Simulation summary

formula & symmetry & case & lab value & method & remark & result \\
\hline
AuAg3In & Cm & - & - & PW91 & - & density of states within about 0.4 eV of the Fermi level 0.287 states/eV per atom \\
Si5C2Ge3 & I-4m2 & (100) surface, 7.2 Å film & - & optB88-vdW & doubtful: it includes the strain energy of another functional's geometry & surface energy 1.17 J/m2 \\
hexagonal WSi$_2$ & - & neutral W vacancy, calculated in a cell of 27 atoms & - & PBE & - & mean outward shift of the defect site's first shell of neighbours -0.061 Å; largest shift of a host atom 0.127 Å \\
trigonal copper gallium aluminum oxide Cu$_2$GaAlO$_4$ & No. 164 & - & CuAl0.5Ga0.5O2 (alloy, R-3m): band gap 2.84 eV (optical absorption) & PBEsol & - & calculated band gap 1.37 eV \\